Computed values

| Formula | Symmetry | Case | expt. | Method | Remark | Computed band gap [eV] |
|---|---|---|---|---|---|---|
| MgS | P3m1 | - | - | HSE06@PBE | - | 4.35 |
| Ta2WCN2 | Pm | +3.6% strain applied along the [001] axis | - | optB88-vdW | - | 0.00 |
| 2H-WSe2 | - | +1% biaxial (0001) strain at constant perpendicular cell length | unstrained WSe2 (layer-type, P63/mmc): band gap 1.2 eV | GW (G0W0 from PBE) | doubtful | 1.24 |
| GeSi3 | Cmcm | +4.5% uniaxial strain along [001], other dimensions held | - | PBEsol | - | 0.16 |
| ScGe | Fm-3m | - | - | PBEsol | - | 0.00 |
| colquiriite LiCaAlF6 | - | (0001)-plane biaxial strain: +1% | unstrained LiCaAlF6 (Li2ZrF6 type, P-31c): band gap 12.65 eV | PBE | - | 7.58 |
| Li4SnO4 | P-1 | - | - | PBEsol | - | 2.57 |
| CsAsF6 | R-3 | using the RbAsF6 cell parameters | - | PBE0@PBE | - | 9.24 |
| ZrSiC2 | P3m1 | - | - | HSEsol | - | 1.25 |
| YScAlN3 | P3m1 | - | - | PBE | - | 0.35 |
| ordered GaP0.2As0.8 | R3m | - | GaP0.2As0.8 (alloy, F-43m): band gap 1.67 eV (polycrystal, 1e+17 carriers per cm³, 300 K, direct, electroreflectance) | HSE03 | - | 1.40 |
| BaAl2B2O7 | R32 | - | optical gap 6.19 eV | PBE0@PBE | - | 7.21 |